Mg3Zn5Te8 (Pmm2), Pmm2 order with 54% unlike pairs / r²SCAN / lattice parameter a: 4.404 Å / cell length b: 17.65 Å / c-axis lattice parameter: 6.270 Å / theoretical density: 4.841 g/cm^3 / mean nearest-neighbour distance: 2.681 Å
ordered PtS0.5Se1.5 (Cm), -1.6% biaxial strain parallel to (100) / PBE+D3(BJ) / longest S bond length in the first coordination shell: 2.419 Å / strain perpendicular to the (100) plane: 2.459 %
Ni2CuAl3 (Pm), -0.75% biaxial strain parallel to (100) / PBEsol / mean density of states in a window of roughly ±0.2 eV centred on EF: 0.431 states/eV per atom / E_strain: 0.860 meV per atom / ⟨σ∥⟩ (tension positive): -1.259 GPa
Sr2MgReO6 (Fm-3m) / MACE-MPA-0 (machine-learned potential) / enthalpy of formation: -2.61 eV atom⁻¹
wurtzite AlN (P63mc) / HSE06@PBE / calculated smallest direct gap: 5.538 eV; vs lab value: band gap = 6.28 eV (wurtzite, 300 K)
VPd3Ni2SiGe2 (Pm), +1.2% biaxial strain parallel to (001) / revPBE / calculated band-gap energy: 0.00 eV
half-Heusler HfNiSi / MACE-MPA-0 (machine-learned potential) / atomic volume: 16.0 Å³/atom
In2Sb2Se3Te3 (Imm2) / LDA / calculated band-gap energy: 0.00 eV
Pt4Au3 (R3m), +1% uniaxial strain along [0001] / PBE / mean density of states in a window of roughly ±0.2 eV centred on EF: 0.906 states/eV per atom
Sc2InYN4 (P2/m) / PBE / harmonic mean of the directional hole effective masses: 0.420 m0
zinc-blende CdSe / PBEsol+D3(BJ) / atomic volume: 27.0 Å³/atom; vs lab value: CdSe (P63mc): volume = 28.05 Å³/atom (diffraction)
NbSi4C5 (I-4m2) / PET-OMat-S (machine-learned potential) / GH: 82.71 GPa / Young's modulus (Voigt–Reuss–Hill average): 217.6 GPa / elastic tensor component C11: 402.0 GPa / elastic tensor component C12: 44.03 GPa / elastic tensor component C13: 133.4 GPa / elastic tensor component C33: 346.5 GPa
TlSrWNbO6 (F-43m) / r²SCAN / atomic volume: 13.0 Å³/atom
κ-Hf9W4S, -2% biaxial strain parallel to (0001) / MACE-MPA-0 (machine-learned potential) / E_strain: 8.699 meV per atom / ⟨σ∥⟩ (tension positive): -3.439 GPa
sinoite (Si2N2O), -1.5% biaxial strain parallel to (010) / PBEsol / longest O bond length in the first coordination shell: 1.627 Å / strain perpendicular to the (010) plane: 0.668 %
ScYAl2O6 (R32) / PBE / enthalpy of formation: -3.23 eV atom⁻¹
TiMoSe4 (P-6m2), -1.5% uniaxial strain along [0001] / PBE+D3(BJ) / average Poisson strain: 0.121 %
NaZnHCl2 (Pmmm), at 10 GPa / PET-OMat-S (machine-learned potential) / atomic volume: 14.9 Å³/atom
ordered MoSe0.5Te1.5 (P3m1), +0.5% biaxial strain parallel to (0001) / GW (G0W0@PBE) / calculated band-gap energy: 0.92 eV
alpha-CsPbBr3, at 1 GPa / HSE06 / calculated smallest direct gap: 2.151 eV
PtAuCu2Zn4 (Pmmm) / PBEsol (remark: doubtful) / lattice parameter a: 3.520 Å
ZrWS3Te (P3m1) / PBE+D3(BJ) / mean density of states in a window of roughly ±0.2 eV centred on EF: 0.607 states/eV per atom
Ta3V3B8 (Cm), -3.6% biaxial strain parallel to (001) / r²SCAN / atomic volume: 9.0 Å³/atom
Hf2NbCN2 (P-3m1) / SevenNet-0 (machine-learned potential) / lowest zone-center optical phonon frequency (negative if imaginary): 88.47 cm-1